With r2SCAN meta-GGA, we obtain for FeIr2 in C2/m, no. 12 (parallel spin alignment) (remark: doubtful) an average volume per atom of 13.7 Å^3/atom.
Calculations on TiMo2S2Se4 in P3m1, no. 156 with r2SCAN+D3(BJ) yield an average volume per atom of 20.5 Å^3/atom.
With TPSS, we obtain for MnIr2Si in Fm-3m, no. 225 an average volume per atom of 13.5 Å^3/atom.
Calculations on Rb2Na3Br5 in C2/m, no. 12 (uniaxial strain ε = -0.5% along [001]) with PET-OMat-S+D3(BJ) (machine-learned potential) yield an average volume per atom of 31.9 Å^3/atom.
Calculations on La5ZnPb3 in P6_3/mcm, no. 193 with r2SCAN meta-GGA yield an average volume per atom of 32.4 Å^3/atom.
Calculations on CsCl-type TaRu with PET-OMat-S (machine-learned potential) yield an average volume per atom of 15.9 Å^3/atom. In the lab, TaRu (Pm-3m) shows a volume of 16.19 Å³/atom (diffraction).
With OFR2, we obtain for FePdS2 in P-6m2 (remark: doubtful) an average volume per atom of 15.3 Å^3/atom.
Calculations on Ta6Mo in I4/mmm (-1.5% biaxial strain in the (110) plane) with DFT (PBEsol) yield an average volume per atom of 17.0 Å^3/atom.